Q: What does HSE12 give for Mn2AuC [C2/m]?
A: The volume is 13 Å³/atom.

Q: What does r²SCAN+D3(BJ) give for AsSeBr [P3m1]?
A: The volume is 26 Å³/atom.

Task: estimate the r2SCAN result for LaAuAl3 [I4mm].
Answer: volume 21 Å³/atom

Q: What does rigid-ion Morse (force field) give for zircon-type ZrSiO4 (+2% (110) biaxial strain)?
A: The volume is 11 Å³/atom.
Measurements on unstrained ZrSiO4 (I41/amd) find a volume of 10.91 Å³/atom (diffraction).

Task: estimate the MACE-MPA-0 (machine-learned potential) result for ordered Hf0.5Zr0.5TaGe [I4mm] (+0.5% [110] uniaxial strain).
Answer: volume 19 Å³/atom

Task: estimate the PBEsol result for Ti2PtNiGe2 [R3m] (+2% [0001] uniaxial strain).
Answer: volume 16 Å³/atom

Task: estimate the r2SCAN result for ordered NaAlS1.5Se0.5 [C2].
Answer: volume 23 Å³/atom

Q: What does LDA give for PbSnSeS [Pmm2]?
A: The volume is 25 Å³/atom.

Task: estimate the SevenNet-0 (machine-learned potential) result for VAu4 [Fmmm].
Answer: volume 17 Å³/atom

Task: estimate the r²SCAN+rVV10 result for CuCoS2 [P21/m].
Answer: volume 16 Å³/atom

Q: What does r²SCAN+D3(BJ) give for HfSnS2Se2 [Cm]?
A: The volume is 25 Å³/atom.

Task: estimate the HSE06 result for Cr2Pd [P4/nmm] (under 2 GPa).
Answer: volume 12 Å³/atom

Q: What does r2SCAN give for Ga2Al5As7 [R3m]?
A: The volume is 23 Å³/atom.

Q: What does PBEsol give for Cu9Sn2Rh [Immm]?
A: The volume is 13 Å³/atom.

Q: What does PBEsol give for Al5As2Sb3 [R3m]?
A: The volume is 27 Å³/atom.

Task: estimate the r²SCAN-L result for Ta3TiCo2 [Fmm2].
Answer: volume 15 Å³/atom

Task: estimate the r²SCAN+rVV10 result for TaAl3 (tantalum trialuminide) [P4/mmm].
Answer: volume 16 Å³/atom
In the lab, TaAl3 (I4/mmm) shows a volume of 15.75 Å³/atom (293 K, diffraction).

Task: estimate the r²SCAN+D3(BJ)-ATM result for SrAu2O2 [I41/amd].
Answer: volume 17 Å³/atom

Q: What does PET-MAD-S 1.6+D3(BJ) (machine-learned potential) give for Li2CaMgBr4Cl2 [P1] (-1% uniaxial strain along [010])?
A: The volume is 24 Å³/atom.

Q: What does r2SCAN give for YHfB4 [Immm]?
A: The volume is 11 Å³/atom.

Task: estimate the EAM (force field) result for CoNi2Cu [R-3m].
Answer: volume 11 Å³/atom

Q: What does MEAM (force field) give for FeCoNi2 [P4/mmm] (-2% (001) biaxial strain)?
A: The volume is 11 Å³/atom.

Task: estimate the PBEsol result for BaRhCoAs2 [F222].
Answer: volume 20 Å³/atom

Task: estimate the LDA result for Rb2Ra2S3 [C2/m].
Answer: volume 40 Å³/atom